First-principles data

Zn₃WN₄ (space group Pmn2₁) | HSEsol | calculated band gap 3.90 eV; vs observed: band gap = 4.0 eV (powder, diffuse reflectance)
Ce₂Cu₂Zn(1 1 1̄) surface (space group C2/m) | r2SCAN | surface energy 1.03 J/m2
Zn₂Sn₂AsP₃(0 1 0) surface (space group C2) | r2SCAN | surface energy 0.87 J/m2
Cd₈Sn₄Ge₄SbP₁₅ (space group P1) | r²SCANh | net moment 0.00 μB/atom
HfTi₃CN₃ (space group Pm3̄m) | r2SCAN | bulk modulus 283 GPa
half-Heusler titanium nickel stannide | r²SCAN+rVV10 | energy of formation -0.60 eV/atom
La₂MgO₂Se₂ (space group P4̄m2) | DD-r²SCANH with spin-orbit coupling | calculated band gap 4.21 eV
HgGeSb₂(1 1 4) surface (space group I4̄2d) | r²SCAN+rVV10 | surface energy 0.55 J/m2